Simulation summary

tetragonal SrPt₂GaAl [I4̄m2] was studied in r2SCAN+SOC, where its calculated band gap equals 0.00 eV.
Within HSE, rhombohedral LiInSe₂ [R3̄m] is found to have a calculated band gap of 1.59 eV. Experimentally, LiInSe2 (Pna21) has a band gap of 2.83 eV (300 K, UV-vis-NIR transmission).
triclinic InGa₅PAs₅ [P1] was studied in HSE, where its calculated band gap equals 1.22 eV.
Within HSE, tetragonal Sc₂RhPd (110) [P4/mmm] (11.3 Å film) is found to have a calculated band gap of 0.00 eV.
Within HSE, tetragonal SrAu₅Zn (100) [I4̄m2] (3.6 Å film) is found to have a calculated band gap of 0.00 eV.
Within GGA-PBEsol, tetragonal La₅PtZn₄ (110) [P4/mmm] (10.5 Å film) is found to have a calculated band gap of 0.00 eV.
Within GGA-PBEsol, orthorhombic Co₂PtNi₄ (010) [Imm2] (5.2 Å film) is found to have a calculated band gap of 0.00 eV.
rhombohedral AuInO₂ [R3̄m] was studied in r2SCANh, where its calculated band gap equals 1.01 eV.
orthorhombic Sc₂Ti₂MoAl₃ [F222] was studied in DFT-LDA, where its calculated band gap equals 0.00 eV.
Within HSE, tetragonal HfCuGe₂ (101) [P4/nmm] (6.9 Å film) is found to have a calculated band gap of 0.00 eV. When bulk HfCuGe2 (P4/nmm) is measured, the band gap is 0 eV (a metal, no gap).
Within GGA-PBEsol, BaRhSbF [P4/nmm] is found to have a calculated band gap of 0.00 eV.
Within HSE, tetragonal MgIn₂Se₄ (101) [I4̄2m] (10.3 Å film) is found to have a calculated band gap of 2.06 eV.